Computed values

[DFT (PBE)] RhRu (space group C2/m, no. 12): shortest distance between two atoms = 2.674 Å
[PBE+D3(BJ)] CdHgZnTe3 (space group Imm2), (010) surface, 11.4 Å film: electron affinity = 4.17 eV
[DFT (PBEsol)] ordered Mg₀.₂₅Zn₀.₇₅O (space group Cm, no. 8), (010)-oriented surface, slab thickness = 6.5 Å: surface energy = 1.13 J/m²
[DFT (PBEsol)] RuWO₄ (space group Cmmm, no. 65), (100)-oriented surface, slab thickness = 6.8 Å: surface energy = 1.31 J/m²
[DFT (PBE)] germanium(IV) oxide (GeO₂), thin film exposing the (001) face, with a thickness of about 9 Å: computed band gap = 1.93 eV
[DFT (PBE)] barium monosilicide (BaSi) (space group Cmcm, no. 63): density of states at the Fermi level = 0.349 states/eV per atom
[DFT-LDA] wolframite-type scandium orthotantalate, (001)-oriented surface, slab thickness = 10.3 Å: ionization potential = 7.06 eV
[PET-OMAD-S (machine-learned potential)] Al₈CuPt₃ (space group Cmmm, no. 65), lead-on-aluminum substitution (PbAl) (next to 4 Pt), 1 in every 16 substituted: substitution energy = 1.85 eV
[vdW-DF-cx] Mo₂W₂Te₅Se₃, freestanding sheet (remark: doubtful): electron affinity = 3.80 eV
[PET-OMAD-S (machine-learned potential)] wurtzite-derived zinc silicon nitride: volume = 10.3 Å³ per atom
[DFT (PBEsol)] VBi₂AsO₈ (space group C2, no. 5), cadmium-on-bismuth substitution (Cd_Bi) (site 2 of 2), 1 in every 4 substituted (remark: doubtful: it includes the strain energy of another functional's geometry): substitution energy = 1.97 eV
[DFT (PBEsol)] Bi2O2Se (space group I4/mmm), (101) surface, 11.1 Å film: ionization potential = 4.60 eV [experimental value: Bi2O2Se (I4/mmm): ionisation energy = 5.1 eV (n-type, valence band level)]
[MACE-MPA-0 (machine-learned potential)] GaScAl2O6 (space group R3): elastic constant C44 = 90.23 GPa, highest zone-centre vibration of the computed cell = 673.7 cm⁻¹, energy of mixing from GaAl3O6 and GaSc3O6 in the R3 structure = 39.78 meV/atom, Poisson's ratio (Hill average) = 0.287, longitudinal speed of sound in a polycrystal = 8.565 km/s, transverse speed of sound in a polycrystal = 4.678 km/s
[DFT (PBE)] Ni₄Pd₄PtFe₃ (space group Pm, no. 6), silver-on-palladium substitution (AgPd) (next to 4 Fe, 2 Ni, 4 Pd and 2 Pt), doped with 25% silver: lattice constant a = 5.451 Å, lattice constant b = 3.626 Å, lattice constant c = 8.597 Å, mean distance from the doped site to its 12 nearest neighbours = 2.737 Å, change in volume per atom = 1.426 %
[r2SCAN meta-GGA] disilicon dinitride oxide (Si₂N₂O) (space group Cmc2₁, no. 36), (010)-oriented surface, slab thickness = 8.3 Å: electron affinity = 3.18 eV
[PBEsol+D3(BJ)] ZnMgSSe (space group P3m1, no. 156), (112̄0)-oriented surface, slab thickness = 4.1 Å: ionization potential = 6.40 eV
[r²SCAN+rVV10] PbSn₃In₄ (space group I4̄2m, no. 121): density of states within about 0.4 eV of the Fermi level = 0.523 states/eV per atom
[DFT-LDA] GaInSc₃N₅ (space group R3m, no. 160): mean electronic relative permittivity = 9.363, long-wavelength refractive index (mean over directions) = 3.060
[DFT (PBEsol)] G-phase Al₁₆Co₇Zr₆, neutral zirconium-on-cobalt antisite defect (ZrCo) (site 1 of 2), supercell of 29 atoms: mean outward shift of the defect site's first shell of neighbours = 0.175 Å, largest shift of a host atom = 0.175 Å
[r²SCANh] ZrSSe (space group Cm, no. 8), freestanding sheet, number of layers: 2: computed smallest direct gap = 1.549 eV
[DFT (PBE)] vacancy-ordered double perovskite caesium hexachloroplumbate(IV): volume = 35.3 Å³ per atom [experimental value: volume = 31.38 Å³/atom (diffraction)]
[DFT (PBE)] wurtzite indium monophosphide (space group P6₃mc, no. 186), (101̄0)-oriented surface, slab thickness = 7.3 Å: electron affinity = 4.04 eV [experimental value: InP (F-43m): electron affinity = 4.4 eV (300 K)]
[DFT (PBE)] HfGeSi2O8 (space group Pmmm): formation energy = -2.41 eV per atom
[vdW-DF-cx] PbFCl-type BaFCl, (100)-oriented surface, slab thickness = 11.1 Å: electron affinity = 0.36 eV
[DFT (PBEsol)] orthorhombic platinum monosilicide (space group Pnma, no. 62): lattice constant a = 5.579 Å, lattice constant b = 3.603 Å, lattice constant c = 5.908 Å, density = 12.48 g/cm³, mean distance to the nearest neighbour = 2.420 Å, shortest distance between two atoms = 2.420 Å [experimental value: a = 5.61, b = 3.6, c = 5.95 Å (powder, X-ray diffraction, on the paper's own axes), density = 12.394 g/cm³ (MnP type, X-ray density)]
[PBE+rVV10L] ReSnS₄ (space group P6̄m2, no. 187), neutral sulfur vacancy defect (VS) (next to 3 Sn), 24-atom supercell, referenced to the pure elements (remark: doubtful: it includes the strain energy of another functional's geometry): formation energy = 1.05 eV
[SCAN] aluminum(III) oxide (Al₂O₃) (space group R3m, no. 160), (112̄0)-oriented surface, slab thickness = 6.0 Å: electron affinity = 2.19 eV [experimental value: Al2O3 (amorphous): electron affinity = 3 eV]
[MACE-MPA-0 (machine-learned potential)] IrNiSi2 (space group Pmc21), (010) surface, 6.0 Å film: surface energy = 2.39 J/m²
[DFT-LDA] ordered ZnS₀.₅Se₀.₅ (space group R3m, no. 160), (112̄0)-oriented surface, slab thickness = 5.8 Å: surface energy = 0.60 J/m²
[SCAN] Mo₃ReSb₂S₄ (space group Pm, no. 6) (remark: doubtful: it includes the strain energy of another functional's geometry): formation energy = -0.47 eV per atom
[vdW-DF-cx] ordered Sn₀.₂₅Si₀.₂₅Ge₀.₅ (space group P4̄m2, no. 115), antimony-on-germanium substitution (SbGe), doped with 12.5% antimony: computed gap between filled and empty levels = 0.000 eV
[DFT (PBE)] NiRuSi₂ (space group P2₁, no. 4), (100)-oriented surface, slab thickness = 9.1 Å: work function = 4.47 eV